Calculated properties

Calculations on YBiO<sub>2</sub>Se [Cmcm] (under biaxial strain of +2.4% in the (100) plane, other dimensions fixed) with r2SCAN meta-GGA (remark: doubtful) yield an effective mass of electrons of 0.54 mₑ.
With PET-OMat-S (machine-learned potential), we obtain for WCo3 [P-6m2] a volume per atom of 12.3 Å³ per atom. When WCo3 (P63/mmc) is measured, the volume is 11.69 Å³/atom (diffraction).